DFT results

At the r²SCAN level, hexagonal MgNbB4 (P6/mmm) shows a net moment of 0.00 μB/atom. At the r²SCAN level, orthorhombic lithium metaborate (Pca21) (remark: with a line 97% as strong at 829 cm⁻¹) shows a strongest infrared line between 770 and 1250 cm⁻¹ of 866 cm⁻¹. According to r2SCAN+rVV10, orthorhombic Na2AgSb (Cmcm) has a volume of 25.7 Å³/atom. When it is measured, the volume is 26.50 Å³/atom (diffraction). At the r2SCAN, for the best-conducting or the mean polarisation level, cubic ZrRu3C (Pm-3m) shows an energy of the lowest plasmon for the best-conducting or the mean polarisation of 12.00 eV. According to phonons alone in PBEsol, at 300 K, hexagonal CaHg2 (P6/mmm) has a mean free path of electrons at 300 K of 6.1 nm. According to HSE, orthorhombic Mg6SbPN2 (Imm2) has a calculated least direct gap of 2.00 eV and a calculated band gap with spin-orbit coupling of 1.92 eV. At the isotropic Eliashberg theory in PBEsol level, epsilon-NiIn (P6/mmm) shows a superconducting temperature by isotropic Eliashberg theory of 0.0 K. At the isotropic Eliashberg theory in PBEsol level, La6YTh (P3m1) shows a superconducting temperature by isotropic Eliashberg theory of 8.5 K.